Computed values

crystal & symmetry & functional & result & experimental value \\
\hline
MoTcBr7 & P-1 & r2SCAN+rVV10 & net magnetic moment 0.0 μB/atom & - \\
rhombohedral LaTiO3 (lanthanum titanium trioxide) & R-3c, no. 167 & r2SCAN+U & largest atomic moment 0.63 μB; magnetisation 0.00 T; lead of parallel spins over the best other order -10.8 meV per magnetic atom & LaTiO3 (orthorhombic perovskite, GdFeO3-type, Pnma): ordered moment 0.57 μB (for Ti, neutron powder diffraction); LaTiO3 (phase not stated): saturation moment per atom 0.0014 μB (polycrystal, 4.2 K, weak ferromagnet, approximate value) \\